We ran LDA on TiVO4 [No. 31] (remark: doubtful: it includes the strain energy of another functional's geometry) and found that its energy difference ΔE with respect to the Cm phase is 19.93 meV/atom.
We ran r2SCAN on alpha-platinum dioxide [No. 186] and found that its calculated E_g is 1.64 eV. Experiment gives PtO2 (P-3m1) a band gap of 1.8 eV (nanostructure, quoted from Jin et al.).
We ran LDA on a sheet of TlI (thallium(I) iodide) and found that its effective mass of electrons is 0.21 m_e.
We ran PET-OMat-S (machine-learned potential) on Ag6InSi [No. 123] ((001)-plane biaxial strain: +1.5%, cell clamped out of plane) and found that its strain energy is 4.043 meV/atom and its mean biaxial stress (tension positive) is 2.279 GPa.
We ran PBEsol on Mg2Zn [No. 139] and found that its electronic density of states near the Fermi level (within about 0.2 eV) is 0.327 states/eV per atom and its mean carrier speed at the Fermi energy is 11.65 10⁵ m/s.
We ran PBE on CuZnO2 [R3m] and found that its theoretical density is 5.539 g/cm3, its average nearest-neighbour interatomic distance is 1.969 Å, its a-axis lattice constant is 3.236 Å, its lattice parameter c is 15.96 Å and its ⟨d_NN⟩ (Cu site, 4-fold coordination) is 1.984 Å.
When WN (tungsten mononitride) [No. 194] is calculated with LDA, the electronic density of states near the Fermi level (within about 0.2 eV) is 0.398 states/eV per atom and the mean carrier speed at the Fermi energy is 8.022 10⁵ m/s.
We ran r2SCAN on BiSbTe3 [No. 160] and found that its mean atomic volume is 33.2 Å3/atom.
When 24R-SiC [R3m] is calculated with Tersoff (force field), the mean atomic volume is 10.4 Å3/atom. Experiment gives SiC (R3m) a volume of 10.37 Å³/atom (24-layer polytype, diffraction).
We ran PBE0@PBE on a sheet of MgPbO2 (under an in-plane biaxial strain of +1.5%) (remark: doubtful) and found that its ionization potential (IP) is 5.75 eV.
When LuSc3Ga2Al2O12 [No. 146] (+2.4% axial strain in the [0001] direction) is calculated with PBE (remark: without LO-TO splitting), the maximum zone-center phonon frequency (no LO-TO splitting) is 677 cm-1.
We ran RPBE on ReMoO6 [No. 123] and found that its electronic density of states near the Fermi level (within about 0.2 eV) is 0.165 states/eV per atom.
We ran MACE-MPA-0 (machine-learned potential) on Ti7V [P-6m2] (remark: without LO-TO splitting) and found that its maximum zone-center phonon frequency (no LO-TO splitting) is 172 cm-1.
When LiAlS2 (lithium aluminum disulfide) [No. 160] is calculated with LAK, the mean atomic volume is 19.9 Å3/atom.
We ran PBE on TiPd [Pm-3m] (on the lattice of HfPd) and found that its electronic density of states near the Fermi level (within about 0.2 eV) is 1.704 states/eV per atom, its mean carrier speed at the Fermi energy is 3.061 10⁵ m/s, its spin polarization around the Fermi energy is 28.65 % and its largest on-site spin moment is 0.449 μB.
We ran LAK on rock-salt TaC [Fm-3m] (+1.5% uniaxial strain along [111]) (remark: doubtful: it includes the strain energy of another functional's geometry) and found that its strain energy is -1.725 meV/atom.
We ran PBEsol on NaCuH2Se2 [No. 5] and found that its harmonic mean of the directional hole effective masses is 1.143 m_e.
When a sheet of WTe2 (+3% biaxial strain in its plane) is calculated with WC, the ionization potential (IP) is 4.95 eV.
When SnPbZr2O6 [No. 25] is calculated with PBE, the calculated smallest direct gap is 1.913 eV.
We ran MACE-MPA-0 (machine-learned potential) on TaW [No. 65] (-1.5% axial strain in the [001] direction) and found that its mean atomic volume is 16.9 Å3/atom.
When gamma titanium aluminide (at 6 gigapascals) is calculated with PBEsol, the mean atomic volume is 15.1 Å3/atom.
When CrNbO4 (chromium niobate) [No. 63] is calculated with PBEsol, the effective mass of electrons is 0.83 m_e.
When Ni2Si [Pnma] (+3% uniaxial strain along [100], other dimensions held) is calculated with PBEsol, the average nearest-neighbour interatomic distance is 2.308 Å, the distance from nickel to the closest atom in its first coordination shell is 2.290 Å and the maximum first-shell bond length around nickel is 2.790 Å.
When a sheet of VSe2 (vanadium diselenide) (ε = +3% along the shortest lattice translation, zero transverse strain) is calculated with PBE, the WF is 5.04 eV.